Calculated properties

According to DFT (r2SCAN), Bi1 In3 S6(010) surface (P2_1/m) (7.7 Å thin film) has a theoretical VBM–CBM gap of 1.65 eV.
At the HSEsol level, ordered In0.4Al0.6P(100) surface (C2) (4.4 Å thin film) shows a theoretical VBM–CBM gap of 1.25 eV.
According to TASK, the (100) surface of Na2AgAsS4 (I-4) (10.5 Å film) has a theoretical VBM–CBM gap of 2.29 eV.
At the hybrid DFT (HSE06) level, Bi1 Ca4 I1 Te2(100) surface (I4/mmm) (12.7 Å thin film) shows a theoretical VBM–CBM gap of 1.92 eV.
At the HSEsol level, F4 Li1 Mn1(010) surface (P2_1/c) (7.0 Å thin film) shows a theoretical VBM–CBM gap of 4.17 eV.
At the HISS level, Cu3 In1 O2(110) surface (Cmce) (11.4 Å thin film) shows a theoretical VBM–CBM gap of 1.12 eV.
According to DFT (PBEsol), IrRuPtNiSi4 (Ima2) has a theoretical VBM–CBM gap of 0.00 eV.
According to HSE06+D3(BJ), a sheet of In1 O3 Sb1 (R-3) (1 ML) has a theoretical VBM–CBM gap of 4.46 eV.
According to hybrid DFT (HSE06), LaRuIn (P-62m) has a theoretical VBM–CBM gap of 0.00 eV.
At the DFT (PBEsol) level, Al1 Ir1 Mg1 Zr1(110) surface (F-43m) (9.0 Å thin film) shows a theoretical VBM–CBM gap of 0.00 eV.
At the HSE12s level, Ca3 Ge1 In3 Pd2(10-10) surface (P-62m) (19.7 Å thin film) shows a theoretical VBM–CBM gap of 0.00 eV.
At the DFT (PBEsol) level, the (0001) surface of D024 ZrPt3 (P63/mmc) (16.2 Å film) shows a theoretical VBM–CBM gap of 0.00 eV.
At the hybrid DFT (HSE06) level, Au1 In1 Zr1(11-20) surface (P6_3mc) (6.9 Å thin film) shows a theoretical VBM–CBM gap of 0.00 eV.
According to hybrid DFT (HSE06), Bi1 Sc1 Zr2(010) surface (Cmcm) (10.4 Å thin film) has a theoretical VBM–CBM gap of 0.00 eV.
At the vdW-DF3-opt2 level, the (010) surface of V3W3Mo2 (Immm) (10.9 Å film) shows a theoretical VBM–CBM gap of 0.00 eV.
At the mBEEF level, Hf4 O5 (I4/m) shows a theoretical VBM–CBM gap of 0.00 eV.
According to hybrid DFT (HSE06), Pd8CuGe2 (Immm) has a theoretical VBM–CBM gap of 0.00 eV.
According to DFT (r2SCAN), Ga1 N2 Ni1 Ti4(11-20) surface (P-6m2) (7.4 Å thin film) has a theoretical VBM–CBM gap of 0.00 eV.
At the HISS level, the (001) surface of Rh2Pd13 (P-1) (7.6 Å film) shows a theoretical VBM–CBM gap of 0.00 eV.
According to hybrid DFT (HSE06), Ir1 Nb1 Ti1 V1 (F-43m) has a theoretical VBM–CBM gap of 0.00 eV.
According to HISS+SOC, alpha-uranium trioxide(10-10) surface (P-3m1) (19.5 Å thin film) has a theoretical VBM–CBM gap of 3.27 eV. Experiment gives UO3 (P-3m1) a band gap of 2.26 eV (film, UV-vis spectroscopy).
At the HSEsol level, a sheet of 12H-CdI2 (P-3m1) (3 layers) shows a theoretical VBM–CBM gap of 3.23 eV. Measurements on bulk CdI2 (phase not stated) find a band gap of 3.5 eV.
At the HISS level, C1 Hf2 Mg1(11-20) surface (R3m) (8.1 Å thin film) shows a theoretical VBM–CBM gap of 0.00 eV.
According to HISS, Ga1 Si3 Y3(010) surface (Imm2) (10.4 Å thin film) has a theoretical VBM–CBM gap of 0.00 eV.
According to HSE12s, C2 Si1 Ti1(100) surface (P-4m2) (7.9 Å thin film) has a theoretical VBM–CBM gap of 1.07 eV.
At the HISS level, Al1 Ca2 Si1(010) surface (Amm2) (15.5 Å thin film) shows a theoretical VBM–CBM gap of 0.00 eV.
At the DFT (r2SCAN) level, copper(II) hexafluorozirconate (C2/m) shows a theoretical VBM–CBM gap of 0.89 eV.
According to hybrid DFT (HSE06), the (010) surface of Mg2CdHgSe4 (Cm) (10.7 Å film) has a theoretical VBM–CBM gap of 2.45 eV.
According to HSE12, a (110) film of Ga1 Mg4 Zn1 (approximately 12 Å thick) has a theoretical VBM–CBM gap of 0.00 eV.
At the mBEEF level, Ni6 Sn1 Te2(100) surface (I4mm) (7.5 Å thin film) shows a theoretical VBM–CBM gap of 0.00 eV.
At the hybrid DFT (HSE06) level, Co1 Ni2 Pt2 Si4 (P3m1) shows a theoretical VBM–CBM gap of 0.00 eV.
According to hybrid DFT (HSE06), Ga1 Rh2 Si1 Y1(100) surface (P4/nmm) (4.1 Å thin film) has a theoretical VBM–CBM gap of 0.00 eV.